Formula	Symmetry	Case	Functional	Result	measured
trirutile iron(III) tellurate	-	-	DFT (PBEsol)	lattice constant a 4.429 Å; lattice constant c 8.976 Å; density 6.324 g/cm³; mean distance to the nearest neighbour 1.896 Å; mean distance from Te to its 6 nearest neighbours 1.998 Å	a = 4.606, c = 9.092 Å (diffraction)
HfTi3Si4	Pm	Nb substituting for Ti (site 3 of 3), 8.33% Nb	DFT (PBEsol)	lattice constant a 5.042 Å; lattice constant b 3.654 Å; lattice constant c 6.569 Å; mean distance from the doped site to its 7 nearest neighbours 2.642 Å; change in volume per atom 0.204 %	-
InGaAl4N6	P3m1	-	DFT (PBE)	lattice constant a 3.210 Å; lattice constant c 15.71 Å	-
B2 LiMg	Pm-3m	-	DFT (PBE)	lattice constant a 3.429 Å; density 1.287 g/cm³; mean distance to the nearest neighbour 2.970 Å; mean distance from Mg to its 8 nearest neighbours 2.970 Å	-
wurtzite cadmium(II) sulfide	-	-	r2SCAN meta-GGA	lattice constant a 4.164 Å; lattice constant c 6.766 Å; density 4.723 g/cm³; mean distance to the nearest neighbour 2.544 Å; mean distance from Cd to its 4 nearest neighbours 2.546 Å	a = 4.139, c = 6.719 Å (X-ray diffraction), density 4.82 g/cm³ (300 K)
wurtzite SiGe	-	-	DFT-LDA	lattice constant a 3.881 Å; lattice constant c 6.413 Å	-
TaNb	Cmmm	-	DFT (PBEsol)	lattice constant a 3.272 Å; lattice constant b 4.647 Å; lattice constant c 4.629 Å; density 12.92 g/cm³; mean distance to the nearest neighbour 2.834 Å; shortest distance between two atoms 2.834 Å	-
InGa3Te4	P3m1	Si dopant on a Ga site (site 1 of 6), 16.7% Si doping	r2SCAN+D3(BJ)	lattice constant a 4.150 Å; lattice constant c 33.91 Å; mean distance from the doped site to its 4 nearest neighbours 2.567 Å; change in volume per atom -0.188 %	-
MoCoGe	P31m	-	DFT (PBE)	lattice constant a 6.089 Å; lattice constant c 3.821 Å	-
Zr3Ta2C5	C2/m	Na dopant on a Zr site (site 2 of 2), 1/9 substitution	r2SCAN meta-GGA	lattice constant a 5.621 Å; lattice constant b 3.246 Å; lattice constant c 13.52 Å; mean distance from the doped site to its 6 nearest neighbours 2.422 Å; change in volume per atom 0.139 %	-
pyrochlore yttrium hafnate	Fd-3m	In dopant on a Hf site, 1/8 substitution	DFT (PBE)	lattice constant a 10.52 Å; mean distance from the doped site to its 6 nearest neighbours 2.160 Å; change in volume per atom 0.459 %	-
WMoSTe3	P3m1	-	rev-vdW-DF2	lattice constant a 3.441 Å; lattice constant c 13.61 Å	-
Ag2O	P42/nnm	N substituting for O, under -0.8% of biaxial strain in the (001) plane, 25% N	DFT (PBEsol)	lattice constant a 4.666 Å; mean distance from the doped site to its 4 nearest neighbours 1.993 Å; change in volume per atom -1.862 %	-
PtFe3	-	(111)-oriented film, thickness: approx. 8 Å	DFT (PBEsol)	lattice constant a 5.194 Å; mean distance to the nearest neighbour 2.568 Å; height between the outermost atoms 6.362 Å	-
hafnium titanate	C2/m	-	DFT (PBEsol)	lattice constant a 10.80 Å; lattice constant b 3.918 Å; lattice constant c 7.693 Å; density 6.327 g/cm³; mean distance to the nearest neighbour 1.945 Å; β of the conventional cell 110.6 °	HfTiO4 (Pbcn): density 7.21 g/cm³
CsKBrI	Pmm2	biaxially strained by +1% in the ordered crystal's own (100) plane	DFT (PBEsol)	lattice constant a 4.956 Å; lattice constant b 5.049 Å; lattice constant c 7.543 Å	-
PtSSe	P-3m1	Cl dopant on a S site, 1/8 substitution	PBE+D3(BJ)	lattice constant a 3.681 Å; lattice constant c 9.624 Å; mean distance from the doped site to its 3 nearest neighbours 2.561 Å; change in volume per atom 1.556 %	-
TiO2	Pnma	-	DFT (PBEsol)	lattice constant a 5.904 Å; lattice constant b 3.719 Å; lattice constant c 9.021 Å	-
YRu2Si2	I4/mmm	La substituting for Y, 1 in 5	r2SCAN meta-GGA	lattice constant a 4.183 Å; lattice constant c 9.600 Å; mean distance from the doped site to its 18 nearest neighbours 3.252 Å; change in volume per atom 1.445 %	-
HfZrSi2O8	Cm	vanadium dopant on a Si site (site 1 of 2), 1/6 substitution	DFT (PBEsol)	lattice constant a 12.22 Å; lattice constant b 3.764 Å; lattice constant c 6.467 Å; mean distance from the doped site to its 6 nearest neighbours 1.941 Å; change in volume per atom 1.798 %	-
magnesium silicon diphosphide	R-3m	-	DFT (PBE)	lattice constant a 3.511 Å; lattice constant c 18.82 Å; density 2.834 g/cm³; mean distance to the nearest neighbour 2.498 Å; shortest distance between two atoms 2.426 Å	MgSiP2 (chalcopyrite, I-42d): density 2.3 g/cm³ (298 K, X-ray)
Cu3Sn	P63/mmc	-	DFT (PBEsol)	lattice constant a 5.492 Å; lattice constant c 4.236 Å	-
FeCo3Pd2	P3m1	-	DFT (PBEsol)	lattice constant a 2.600 Å; lattice constant c 24.84 Å	-
NbWS4	Cm	-	PBE+D3(BJ)	lattice constant a 11.92 Å; lattice constant b 3.230 Å; lattice constant c 5.609 Å; density 6.309 g/cm³; mean distance to the nearest neighbour 2.417 Å; β of the conventional cell 99.15 °	-